Simulation summary

compound & symmetry & system & experimental value & theory & theoretical band gap [eV] \\
\hline
CsCNS & - & (100)-oriented film, ~8 Å thick, outermost S replaced by Te & - & HSE06@PBE & 4.34 \\
ZnSn$_{2}$O$_{3}$ & P2$_{1}$/m, #11 & two-dimensional crystal, number of layers: 2 & - & PBE+D3 & 1.56 \\
Sn$_{2}$CuCo & P$\bar{3}$m1, #164 & (10$\bar{1}$0)-oriented surface, t$_{film}$ = 3.4 Å & - & r2SCAN meta-GGA & 0.00 \\
NaCl-type barium monoselenide & - & (110)-oriented surface, t$_{film}$ = 14.1 Å & bulk BaSe (Fm-3m): band gap 3.7 eV & DFT (PBE) & 1.71 \\
lead monoxide & Pmn2$_{1}$, #31 & two-dimensional crystal, number of layers: 4 & bulk PbO (tetragonal, P4/nmm): band gap 1.9 eV (indirect) & HSE06@PBE & 2.70 \\
Sc$_{2}$Ge$_{2}$S$_{5}$ & P$\bar{3}$m1, #164 & - & - & r2SCAN meta-GGA & 1.11 \\
indium gallium zinc oxide & R3m, #160 & - & InGaZnO4 (R-3m): band gap 3.27 eV (powder, optical gap) & DFT (PBE) & 1.18 \\
hafnium titanate & C2/m, #12 & (100)-oriented surface, t$_{film}$ = 15.2 Å & HfTiO4 (orthorhombic, Pbcn): optical gap 3.42 eV (nanostructure, nanocrystalline sputtered film, allowed indirect transition, optical transmission) & DFT (PBEsol) & 2.25 \\
rock-salt lead(II) selenide & - & - & band gap 0.26 eV (295 K, optical absorption edge) & PBE0 & 1.51 \\
γ-indium(II) selenide & - & two-dimensional crystal, number of layers: 3 & InSe (layered, R3m): band gap 1.25 eV (few layers, 300 K, photocurrent spectroscopy) & HSE06@PBE & 1.33 \\
beta-silver(I) telluride & P2$_{1}$/c, #14 & (010)-oriented surface, t$_{film}$ = 6.6 Å & bulk Ag2Te (P21/c): band gap 0.06 eV & DFT-LDA & 0.49 \\
B3 aluminium antimonide & - & (110)-oriented surface, t$_{film}$ = 6.6 Å & bulk AlSb (zincblende, F-43m): band gap 1.6 eV (0 K) & PBEsol+D3 & 0.00 \\